First-principles data

At the MACE-MPA-0 (machine-learned potential) level, CaSnO$_{2}$ in Pmma shows an average volume per atom of 16.9 Å³ per atom.

According to r2SCAN, Mg$_{2}$SnTiO$_{6}$ in Pmm2 has an average volume per atom of 13.1 Å³ per atom.

According to r2SCAN, In$_{3}$Al$_{4}$P$_{3}$As$_{4}$ in R3m (-1.6% uniaxial strain along [0001]) has an average volume per atom of 23.8 Å³ per atom.

At the PBE level, NiAl in Pmmn shows an average volume per atom of 12.6 Å³ per atom. When NiAl (Pm-3m) is measured, the volume is 11.96 Å³/atom (diffraction).

At the PBEsol level, ZrHfO$_{4}$ in P2$_{1}$/m shows an average volume per atom of 11.5 Å³ per atom.

At the PBE level, A15 Ta$_{3}$Au shows an average volume per atom of 18.0 Å³ per atom. In experiments on it, the volume is 17.78 Å³/atom (diffraction).

At the r2SCAN level, K$_{2}$AuScCl$_{6}$ in Fm-3m shows an average volume per atom of 27.5 Å³ per atom.

According to PBEsol, ZrNi in R-3m (at 7.5 GPa) has an average volume per atom of 16.2 Å³ per atom. Experimentally, ZrNi (Cmcm) at ambient pressure has a volume of 16.65 Å³/atom (diffraction).

According to GFN1-xTB (tight binding), AlB$_{6}$N$_{4}$P$_{3}$ in Cm has an average volume per atom of 9.5 Å³ per atom.

At the SevenNet-0 (machine-learned potential) level, BaCaZr$_{2}$O$_{6}$ in Amm2 shows an average volume per atom of 14.9 Å³ per atom.

At the PBEsol level, TaNbW$_{2}$Mo$_{2}$ in Amm2 shows an average volume per atom of 16.1 Å³ per atom.

According to PBE+D3(BJ), WMoSe$_{3}$Te in Imm2 has an average volume per atom of 20.9 Å³ per atom.

According to r2SCAN, SnWO$_{5}$ in Pmm2 (at 4 GPa) has an average volume per atom of 13.7 Å³ per atom.

According to PBEsol, NaMnH$_{3}$ in Pm-3m (-0.75% biaxial strain in the (111) plane) (remark: not the ground state) has an average volume per atom of 10.0 Å³ per atom.

According to PET-OMat-S (machine-learned potential), ZnFeO2 in Pmmm (remark: doubtful) has an average volume per atom of 10.5 Å³ per atom.

At the GFN1-xTB (tight binding) level, GeSi$_{2}$N$_{4}$ in Pm (-1.2% biaxial strain in the (001) plane) shows an average volume per atom of 11.6 Å³ per atom.